compound & symmetry & case & theory & remark & result & measured \\
\hline
C40 TaSi2 & P6_422 & - & PBEsol & - & electronic density of states near the Fermi level (within about 0.4 eV) 0.301 states/eV per atom & - \\
TaAgCl6 & R-3 & neutral silver vacancy, supercell of 32 atoms & r²SCAN & - & mean radial displacement of the defect's first coordination shell (positive outward) -0.028 Å; displacement d_max of the most displaced host atom 0.100 Å & - \\
Rh2HfY2 & P4/mbm & - & v2-sregTM & - & electronic density of states near the Fermi level (within about 0.2 eV) 0.749 states/eV per atom & - \\
Sc3Sb2Te & - & (010) film, about 12 Å thick ({110} on the underlying cubic axes), with Bi for the outermost Sb & HSE06 & doubtful & WF 3.91 eV & - \\
In3AlSb4 & P3m1 & (11-20) surface, 6.8 Å film & r²SCAN & - & surface energy σ 0.44 J m-2 & - \\
Cr4Lu3LaC2Si4 & Amm2 & - & OFR2 & doubtful: it includes the strain energy of another functional's geometry & E_mix (ref. La2Cr2CSi2 and Lu2Cr2CSi2, both I4/mmm) 31.07 meV/atom & - \\
CaSb & R3m & - & HISS & - & computed electronic band gap 0.23 eV & - \\
Zn7S6Se & R3m & neutral sulfur vacancy (site 4 of 6), pure-element reservoirs, 42-atom supercell & HSE06 & - & E_form 4.02 eV & - \\
Mg2Ga & R32 & (10-10) surface, 7.7 Å film & AM05 & - & WF 3.01 eV & - \\
Ga2Zn2Au2Ca & R-3m & aluminum incorporated on the zinc sublattice, substitution level 1/8 & PET-OMat-S (machine-learned potential) & - & substitutional energy -0.23 eV & - \\
TlSbF6 & C2/m & - & LDA & doubtful: it includes the strain energy of another functional's geometry & formation energy from the elements -2.39 eV atom⁻¹ & - \\
HfCu2 & P6/mmm & - & r2SCAN+rVV10 & - & formation energy from the elements -0.14 eV atom⁻¹ & - \\
Zn5Au2Co & - & (100) surface slab, approximately 8 Å thick, indexed in the ordered unit cell, with Ag on the outermost Au sites & r²SCAN & doubtful: the cell isn't fully relaxed & computed electronic band gap 0.00 eV & - \\
Ir2Ni8Zn & C2/m & - & optB88-vdW & - & electronic density of states near the Fermi level (within about 0.4 eV) 1.508 states/eV per atom & - \\
delafossite AgAlO2 & R-3m & - & HISS & - & computed largest E_g near the Fermi energy 3.677 eV; computed HOMO-LUMO gap 3.677 eV & band gap = 3.2 eV (3-layer polytype, powder, diffuse reflectance) \\
ordered Sn0.25Si0.75STe & P1 & - & LAK & - & CBM effective mass 1.04 m₀ & - \\